First-principles data

Formula, Symmetry, Case, observed, Theory, Mean atomic volume [Å3/atom]
orthorhombic ordered Hf0.2Ti0.8N, Immm, at 16 gigapascals, -, PBE, 10
trigonal C3Ge2Si3Sn2, P3m1, -, -, rVV10, 17
cubic F6NiZr, Fm-3m, -, -, RPBE, 17
wurtzite InP, P63mc, -, InP (F-43m): volume 25.27 Å³/atom (diffraction), GFN1-xTB (tight binding), 27
orthorhombic ordered Sn0.25Si0.75O2, Pmm2, +1% strain applied along the [001] axis, -, PBE, 9
rhombohedral CdSSeZn, R3m, -, -, Stillinger-Weber (force field), 24
ZrW2NbC4, Pmm2, at 5 GPa, -, PBEsol, 11
tetragonal CuS (copper(II) sulphide), P42/mmc, -1.6% strain applied along the [100] axis, unstrained CuS (P63/mmc): volume 17.01 Å³/atom (diffraction), optB88-vdW, 18
PdNi, P-6m2, -, -, CHGNet 0.3.0 (machine-learned potential), 13
NbRu3O8, Cmmm, at 2 GPa, -, PBE, 11
Gd2Ag2In, P4/mbm, -, -, PBE+U, 25
Chevrel-phase LiMo6Se8, R-3, -, -, PBEsol, 20